{"compound": "3R-gallium selenide", "system": "P_Se (site 2 of 2), 1-in-14 replacement", "method": "LDA", "calculated largest energy gap near the Fermi level [eV]": 0.319, "calculated E_gap (HOMO-LUMO) [eV]": 0.000, "experiment": "undoped GaSe (R3m): band gap = 2.0 eV"}
{"compound": "α-NaS", "space_group": "P-62m", "system": "(10-10) surface, 17.7 Å film", "method": "PBE", "mean nearest-neighbour distance [Å]": 2.488, "extent of the slab's atomic coordinates along the surface normal [Å]": 15.52, "minimum interatomic distance [Å]": 2.134}
{"compound": "ordered Sn0.6Si0.2Ge0.2", "space_group": "#6", "method": "PBE", "remark": "doubtful: it includes the strain energy of another functional's geometry", "formation energy per atom [eV/atom]": 0.10}
{"compound": "TiCrC2", "space_group": "#166", "system": "W_Cr, 1-in-7 replacement", "method": "PBEsol", "ΔE_sub [eV]": -0.33}
{"compound": "TlInP2S7", "space_group": "#5", "system": "As_P, 1-in-6 replacement", "method": "LDA", "remark": "doubtful: it includes the strain energy of another functional's geometry", "ΔE_sub [eV]": 1.18}
{"compound": "gallium(II) sulfide (GaS)", "space_group": "#166", "system": "nanosheet, 1-layer", "method": "PET-OMAD-S+D3(BJ) (machine-learned potential)", "cleavage energy E_cl [J/m²]": 0.45}
{"compound": "MgAl7P8", "space_group": "#115", "system": "far configuration", "method": "SCAN", "remark": "doubtful: it includes the strain energy of another functional's geometry", "pair interaction energy (negative = attractive) [eV]": 0.071}
{"compound": "CdCuAl4O8", "space_group": "#216", "method": "SevenNet-0 (machine-learned potential)", "compression modulus [GPa]": 180}
{"compound": "ordered Si1.5Ge0.5C", "space_group": "#5", "system": "V_C (q = 0) (site 2 of 3), 36-atom supercell, elemental reference states", "method": "LDA", "remark": "doubtful: it includes the strain energy of another functional's geometry", "defect formation enthalpy ΔH_f [eV]": -1.23}
{"compound": "ZrW2", "space_group": "#141", "system": "V_W (q = 0), -2.4% biaxial strain in the (001) plane, 24-atom supercell", "method": "PBEsol", "DOS within ~0.4 eV of E_F [states/eV per atom]": 0.740}
{"compound": "AlN", "space_group": "F-43m", "system": "(110) surface, 9.3 Å film", "method": "PBE0@PBE", "calculated band gap [eV]": 4.57, "experiment": "bulk AlN (zincblende, F-43m): band gap = 5.34 eV"}
{"compound": "silicon-I", "system": "(110) surface plane, 15.5 Å film with H-terminated surfaces", "method": "HSE06@PBE", "calculated band gap [eV]": 1.51, "experiment": "bulk Si (crystalline, Fd-3m): band gap = 1.1 eV"}
{"compound": "InGa4P4Sb", "space_group": "Cm", "system": "neutral In-on-Ga antisite (site 2 of 4), 30-atom cell, from the pure elements", "method": "PET-OMat-S (machine-learned potential)", "defect formation enthalpy ΔH_f [eV]": 0.28}
{"compound": "TiIrO4", "space_group": "#65", "method": "PBE", "mean atomic volume [Å3/atom]": 10.9}
{"compound": "NiFe", "space_group": "#187", "system": "(11-20) surface plane, 8.6 Å slab", "method": "PBEsol", "magnetic moment [μ_B/atom]": 1.68}
{"compound": "ordered SnSe0.25S1.75", "space_group": "#156", "method": "PBE+D3(BJ)", "formation energy per atom [eV/atom]": -0.52}
{"compound": "PbFCl-type BaFCl", "system": "(100) surface plane, 6.6 Å slab", "method": "PET-OMAD-S (machine-learned potential)", "surface energy [J/m²]": 0.47}
{"compound": "ordered In0.75Ga0.25Te0.5Se0.5", "space_group": "#5", "system": "(100) surface plane, 12.2 Å slab", "method": "MACE-MPA-0 (machine-learned potential)", "surface energy [J/m²]": 0.10}
{"compound": "Al2SbP", "space_group": "Cm", "method": "MACE-MPA-0+D3(BJ) (machine-learned potential)", "formation energy per atom [eV/atom]": -0.29}
{"compound": "Pt3PdSi4", "space_group": "#26", "method": "LDA", "DOS within ~0.4 eV of E_F [states/eV per atom]": 0.252}
{"compound": "WVS2Te2", "space_group": "#156", "method": "LDA", "DOS within ~0.4 eV of E_F [states/eV per atom]": 0.409, "spin polarisation in the vicinity of the Fermi level [%]": -16.87, "largest atomic spin magnetic moment [μB]": 0.552}
{"compound": "ordered InAs0.125P0.375Sb0.5", "space_group": "#156", "method": "PBE+D3(BJ)", "calculated band gap [eV]": 0.00}
{"compound": "Sn2GeBi3Sb3Se12", "system": "nanosheet", "method": "PBEsol", "mean nearest-neighbour distance [Å]": 2.792, "vertical distance between the top and bottom atoms [Å]": 10.54, "lattice parameter along the a axis [Å]": 7.005, "average distance between Ge and its 3 nearest neighbours [Å]": 2.578, "average distance between Sn and its 3 nearest neighbours [Å]": 2.773}
{"compound": "GeSi11", "space_group": "P3m1", "method": "PBEsol", "calculated largest energy gap near the Fermi level [eV]": 0.282, "calculated E_gap (HOMO-LUMO) [eV]": 0.282}